Calculated properties

GGA-PBEsol gives a neutral Fe_Mn center in MnRuFeAl (#160) (32 atoms/cell) a mean outward shift of the defect site's first shell of neighbours of -0.001 Å and a largest shift of a host atom of 0.007 Å.
r²SCAN gives an As_O center in 3R-CuAlO₂ (1/14 substitution) a lattice constant a of 2.894 Å, a lattice constant c of 17.52 Å, a mean distance from the doped site to its 4 nearest neighbours of 2.305 Å and a change in volume per atom of 7.035 %.
TPSS gives a 2D form of GeSe (#166) (thickness 1 layer) (remark: doubtful) an ionization potential of 5.70 eV. Experimentally, GeSe (orthorhombic (GeS-type, Pnma)) has an ionisation energy of 5.47 eV (photoemission).
MACE-MPA-0 (machine-learned potential) gives ZnAs4 (P21/c) an elastic Debye temperature of 233.1 K.
r²SCAN+rVV10 gives a Mn_Ni center in Ni₂SiO₄ (#227) (1/8 substitution) a substitution energy of -1.36 eV.
GGA-PBEsol gives the (110) surface of RuCuAl₂ (#225) (slab thickness = 8.4 Å) a density of states within about 0.2 eV of the Fermi level of 0.411 states/eV per atom.
r²SCAN predicts that the (010) surface of Ca₂PtAu (#11) (slab thickness = 8.8 Å) has a calculated band gap of 0.00 eV.
r²SCAN+rVV10 gives Co4NiCu2 (R3m) (remark: doubtful: it includes the strain energy of another functional's geometry) an energy of formation of 0.07 eV per atom.
PET-OMat-S (machine-learned potential) gives Hg₂Mg₇ZnSe₂Te₈ (#8) a transverse speed of sound in a polycrystal of 1.708 km/s and an elastic Debye temperature of 177.9 K.
GGA-PBEsol predicts that Al2TeSe4 (I4/m) has a bulk modulus of 24 GPa.
r²SCAN+D3(BJ) gives the (001) surface of CsTl₂NbTe₄ (#121) (slab thickness = 13.5 Å) a surface energy of 0.20 J/m².
GGA-PBEsol gives the (001) surface of Y₃Se₂S₂ (#12) (slab thickness = 20.4 Å) a density of states within about 0.2 eV of the Fermi level of 0.266 states/eV per atom.